DFT results

crystal & space group & functional & result & experiment \\
\hline
orthorhombic tin(II) sulfide & Pnma & PBEsol & a 11.14 Å; length of lattice vector b 3.988 Å; c lattice constant 4.229 Å; ρ 5.332 g/cc; mean nearest-neighbour (NN) spacing 2.626 Å; minimum pair distance r$_{min}$ around Sn sites 2.626 Å & a = 11.188, b = 3.977, c = 4.318 Å (295 K, powder XRD, on the paper's own axes), density 5.08 g/cm³ (orthorhombic) \\
cubic Co1 Ni3 Pt8 & Pm$\bar{3}$m & LAK & magnetic moment 0.84 μ_B/atom & - \\